Simulation summary

formula  space group  case  functional  result  lab value
Mo2CrTaN4  P-3m1  -  BLYP  atomic volume 10.3 Å^3/atom  -
InGa6Sb4As3  R3m  -  PET-OMat-S (machine-learned potential)  elastic tensor component C44 25.09 GPa; Poisson's ratio (Voigt–Reuss–Hill average) 0.256; empirically predicted hardness HV 4.078 GPa; polycrystalline longitudinal elastic wave velocity vl 3.970 km/s; polycrystalline shear wave velocity 2.273 km/s; θD from the mean sound velocity 246.8 K  -
tetradymite-type Bi2Se2Te  -  +1.2% strain applied along the [0001] axis  HSE06+D3  computed bandgap 1.44 eV  unstrained Bi2Se2Te (alloy, R-3m): band gap = 0.25 eV (ARPES at 10-80 K)
Pd3Al  Fm-3m  -  DFT-PBEsol  E_f -0.58 eV per atom  -
GePBr  P63mc  -  r²SCAN+D3(BJ)  minimum optical phonon frequency ω_min at the Γ point (imaginary modes negative) -73.88 cm⁻¹  -
Ge6Si3C  R3m  +2.4% biaxial strain in the (0001) plane  PET-MAD-S 1.6 (machine-learned potential)  atomic volume 20.6 Å^3/atom  -
Rb2InBiI6  Fm-3m  -  MGGAC  50th-percentile optical transition energy 2.547 eV  -
FeRuCo16  C2/m  -  DFT-r2SCAN  crystallographic density Dx 9.126 g/cm³; average nearest-neighbour interatomic distance 2.453 Å; a-axis lattice constant 8.311 Å; lattice parameter b 7.523 Å; unit-cell edge length c 7.073 Å; lattice angle β of the conventional cell 115.2 degrees  -